First-principles data

## AlKF4 [I-4m2, tetragonal]
r2SCAN+rVV10 results
cell volume per atom: 14.8 Å³ per atom
measured: AlKF4 (P4/mbm): volume = 13.05 Å³/atom (diffraction)

## Al3BAs4 [R3m], Ga substituting for Al (site 3 of 3), 1 in 12
PBE0@PBE results
calculated largest spacing between adjacent energy levels near the Fermi level: 1.786 eV
calculated energy of the lowest unoccupied state relative to the highest occupied state: 1.786 eV

## Zn4Se2STe [Pmm2, orthorhombic]
WC results
conduction-band effective mass: 0.10 mₑ

## HfO2, slab cut parallel to the (001) plane, film thickness ~8 Å
DFT-LDA results
valence band maximum below the vacuum level: 5.34 eV

## CsCl-type LiAg [Pm-3m], (110) surface, 13.2 Å film
LDA (VWN) results
remark: doubtful: it includes the strain energy of another functional's geometry
specific surface energy: 0.82 J/m2

## 4H hexagonal Ag(0001), 16.9 Å slab
DFT (PBEsol) results
specific surface energy: 0.98 J/m2
measured: Ag (Fm-3m): mean surface energy = 1.14 J/m² (crystal-vapor)

## ordered Ga0.5Al0.5N(11-20) [P3m1, trigonal], 6.3 Å slab
DFT (PBE) results
valence band maximum below the vacuum level: 5.85 eV

## fluorite-type CoSi2 [Fm-3m], (110) surface, 5.6 Å film
SevenNet-l3i5 (machine-learned potential) results
specific surface energy: 1.68 J/m2

## Hf2SrBaO6 [Cmmm, orthorhombic]
r2SCAN meta-GGA results
cell volume per atom: 14.2 Å³ per atom

## WSiC2 [R3m, rhombohedral]
DFT-LDA results
remark: doubtful: it includes the strain energy of another functional's geometry
formation energy from the elements: 0.32 eV per atom

## ordered AlP0.5Sb0.5(11-20) [P3m1, trigonal], 10.2 Å slab
MACE-MPA-0+D3(BJ) (machine-learned potential) results
specific surface energy: 0.67 J/m2

## Zn5MgSe3Te3 [P3m1, trigonal], H_i^{0}, relative to the pure elements, supercell of 36 atoms
r2SCAN meta-GGA results
remark: doubtful: it includes the strain energy of another functional's geometry
defect formation energy: 1.25 eV

## 2H-WSSe, two-dimensional (2D) nanosheet, 2-layer-thick film
r2SCAN+rVV10 results
remark: doubtful
CBM depth below vacuum: 3.40 eV

## MoTaS4 [P-6m2, hexagonal], v_Mo^{0}, relative to the pure elements, supercell of 24 atoms
optB88-vdW results
remark: doubtful: it includes the strain energy of another functional's geometry
defect formation energy: 6.36 eV

## wurtzite AlAs [P6_3mc, hexagonal]
PW91 results
calculated largest spacing between adjacent energy levels near the Fermi level: 1.728 eV
calculated energy of the lowest unoccupied state relative to the highest occupied state: 1.728 eV
measured: AlAs (F-43m): band gap = 2.16 eV (approximate)

## ordered WSe0.25S1.75, v_S^{0} (site 2 of 3) in a sheet, 36 atoms per supercell
HSE06@PBE results
remark: doubtful
CBM depth below vacuum: 4.04 eV

## Al3GaTe4, sheet
PET-OMat-S+D3(BJ) (machine-learned potential) results
mixing enthalpy ΔH_mix with respect to AlTe and GaTe in the same 2D structure: -10.52 meV per atom

## SnCdP2 [R3m, rhombohedral]
vdW-DF-C09 results
remark: doubtful: it includes the strain energy of another functional's geometry
formation energy from the elements: 0.03 eV per atom
measured: SnCdP2 (I-42d): formation enthalpy = -89.8 kJ/mol

## MoSSe [P3m1]
SCAN results
remark: doubtful: it includes the strain energy of another functional's geometry
formation energy from the elements: -0.80 eV per atom

## Sn3HfO8 [Pmmm, orthorhombic], v_O^{0} (site 2 of 4), relative to the pure elements, supercell of 24 atoms
SevenNet-0 (machine-learned potential) results
defect formation energy: 4.54 eV

## InAlTl2Se4(100) [I-42m, tetragonal], 12.0 Å slab
rev-vdW-DF2 results
CBM depth below vacuum: 5.09 eV

## Zr2Ag [I4/mmm]
DFT (PBEsol) results
formation energy from the elements: -0.12 eV per atom

## α-PbO2-type GeO2 [Pbcn], (001) surface, 9.6 Å film
RPBE results
CBM depth below vacuum: 4.96 eV

## ScAlO3 [P3m1, trigonal]
DFT-LDA results
remark: doubtful: it includes the strain energy of another functional's geometry
formation energy from the elements: -3.48 eV per atom

## MoB4 [Immm, orthorhombic], F_i^{0}, B-rich environment, 25 atoms per supercell
DFT (PBE) results
defect formation energy: 2.68 eV

## ZrNBr [Pmmn], sheet, 2 layers
GLLB-SC results
directionally averaged hole effective mass (harmonic mean): 0.584 mₑ

## AlScBaB2O7 [R3, rhombohedral]
DFT (PBEsol) results
Hill shear modulus: 21.58 GPa
aggregate Young's modulus Y (VRH): 59.49 GPa
highest Gamma-point phonon wavenumber of the calculated cell: 1270 cm-1
E_mix (ref. BaAl2B2O7 and BaSc2B2O7, both R32): 3.862 meV per atom
Voigt-Reuss-Hill Poisson ratio ν_VRH: 0.378
longitudinal wave velocity of the polycrystalline aggregate: 6.100 km s⁻¹

## LuLa3O6(010) [Cm, monoclinic], 3.8 Å slab
HSE06 hybrid DFT results
calculated Eg: 3.85 eV

## Zn5Cd5S2Te8 [P1, triclinic], Zn_i^{0}, relative to the pure elements, supercell of 40 atoms
PET-OMAD-S (machine-learned potential) results
defect formation energy: 1.20 eV

## MoNbSe3Te [P3m1, trigonal], S_Se (site 1 of 3), sublattice concentration 1/12
r2SCAN+D3(BJ) results
remark: doubtful: the cells may differ in a second way, such as a distortion that only some of them made, so their differences needn't come from the stated change
DOS within ~0.4 eV of EF: 0.405 states/eV per atom

## Pd(001), 7.8 Å slab
DFT-LDA results
remark: doubtful: it includes the strain energy of another functional's geometry
specific surface energy: 2.17 J/m2
measured: Pd (fcc, Fm-3m): mean surface energy = 2.1 J/m²

## ordered Hf0.5Zr0.5 [P-6m2, hexagonal], Nb_Zr, 1-in-18 doping, with -3% equibiaxial strain parallel to (0001)
LAK results
remark: doubtful: it includes the strain energy of another functional's geometry
substitutional energy: 0.18 eV